Formula & Space group & Case & experimental value & Functional & Remark & Result \\
\hline
Nb3C2 & P4/mbm & - & - & MACE-MPA-0 (machine-learned potential) & - & bulk elastic modulus 287 GPa \\
BeHg2Zn2S5 & R3m & - & - & PET-MAD-S 1.6 (machine-learned potential) & - & bulk elastic modulus 68 GPa \\
TaGeSi & I4mm & - & TaGeSi (phase not stated): band gap = 0 eV (metallic, no gap) & HISS & - & calculated bandgap 0.0 eV \\
In3GaN3Sb & Pmm2 & - & - & MACE-MPA-0 (machine-learned potential) & - & Voigt–Reuss–Hill shear modulus 31.82 GPa; Young's modulus (Voigt–Reuss–Hill average) 84.84 GPa; Poisson's ratio (Voigt–Reuss–Hill average) 0.333; polycrystalline P-wave velocity 4.374 km s⁻¹; transverse sound velocity v_t of the polycrystalline aggregate 2.188 km s⁻¹; Debye temperature derived from elastic moduli 278.6 K \\
AlB2P2As & I-4m2 & biaxially strained by +3% in the (100) plane & - & r2SCAN+D4 & - & volume per atom 16 Å³ per atom \\
Rb2CaCd2Te4 & C2/m & on the lattice of Cs2CaCd2Te4 & - & DD-PBE0 & - & calculated E_g^dir 2.457 eV \\
Si3C2Ge & I-4m2 & - & - & PBEsol & - & c-axis resistivity–mean free path product 75.38 10⁻¹⁶ Ω m² \\
Al2Ga2GeSb2Te & C2 & - & - & PBEsol & - & formation enthalpy -0.1 eV atom⁻¹ \\
YLaRu2Sn2 & P4mm & - & - & r²SCAN & - & ab-plane electron-phonon resistivity at 300 K 54.89 μΩ·cm; c-axis ρ_e-ph at 300 K 73.70 μΩ·cm; electron-phonon interaction constant lambda 0.365; electronic mean free path ℓ at 300 K 4.099 nm \\
BaCuSn2 & R-3m & - & - & MACE-MPA-0 (machine-learned potential) & - & volume per atom 29 Å³ per atom \\
Mg2CuInS4 & I-42m & - & - & HSE06 & - & calculated bandgap 2.4 eV \\
aluminium niobate (AlNbO4) & I-4m2 & biaxially strained by -1% in the (001) plane & unstrained AlNbO4 (C2/m): thermal conductivity = 2 W/(m K) (polycrystal, 90.6% dense, 298 K, laser flash with DSC heat capacity) & PET-OMat-S (machine-learned potential) & - & average lattice thermal conductivity at 300 K 11.06 W m-1 K-1; 300 K lattice thermal conductivity (LTC) transverse to the c axis 12.65 W m-1 K-1; lattice thermal conductivity in the c direction at 300 K 7.864 W m-1 K-1; average lattice thermal conductivity of the isotopically pure crystal at 300 K 11.06 W m-1 K-1 \\
CuRh2 & P-3m1 & - & - & PBEsol & - & ab-plane electron-phonon resistivity at 300 K 6.254 μΩ·cm; c-axis ρ_e-ph at 300 K 6.327 μΩ·cm; electron-phonon interaction constant lambda 0.254; electronic mean free path ℓ at 300 K 9.653 nm \\
Ti6Hf2NbIn3 & Cmmm & - & - & MACE-MPA-0 (machine-learned potential) & - & formation enthalpy -0.1 eV atom⁻¹ \\
AuF & I4/mmm & - & - & LDA & without LO-TO splitting & highest Γ-point phonon frequency 268 1/cm \\
Ca2SnGeSe4 & P2/m & (001) in-plane biaxial strain of -2.25%, no out-of-plane cell relaxation & - & AK13 & - & average electronic part of the relative permittivity 8.496; polarization-averaged long-wavelength refractive index 2.915 \\
MoPd2Au2 & P-3m1 & - & - & rev-vdW-DF2 & - & density of states N(E) averaged over approximately E_F ± 0.2 eV 0.804 states/eV per atom \\
Na2ZnGeTe4 & I-4 & - & - & PBEsol+D3(BJ) & - & calculated bandgap 1.1 eV \\
spinel nickel germanate & - & - & - & HISS & - & lowest optical phonon frequency at Γ (imaginary shown as negative) 172.1 1/cm \\
rock-salt CdS & Fm-3m & +2% biaxial strain in the (001) plane, other dimensions held & unstrained CdS (phase not stated): band gap = 2.42 eV (direct, bulk) & r²SCAN & - & calculated bandgap 0.6 eV \\
YRu2In2C & P4/mmm & - & - & SevenNet-0 (machine-learned potential) & - & Voigt–Reuss–Hill shear modulus 34.08 GPa; Young's modulus (Voigt–Reuss–Hill average) 93.08 GPa; elastic stiffness constant C11 215.9 GPa; elastic stiffness constant C12 119.0 GPa; elastic stiffness constant C13 91.57 GPa; elastic stiffness constant C33 106.2 GPa \\
Sc3Au2Zn3 & P-62m & - & - & r²SCAN & - & calculated density 7.989 g/cc; mean NN distance 2.747 Å; mean distance d_avg of the 9 nearest atoms from the Au site 2.792 Å \\
ZrTiNbAu & P4mm & - & - & HSE06 & - & calculated bandgap 0.0 eV \\
TiV2SnS8 & P2/m & - & - & r2SCAN+rVV10 & doubtful: it includes the strain energy of another functional's geometry & formation enthalpy -1.0 eV atom⁻¹ \\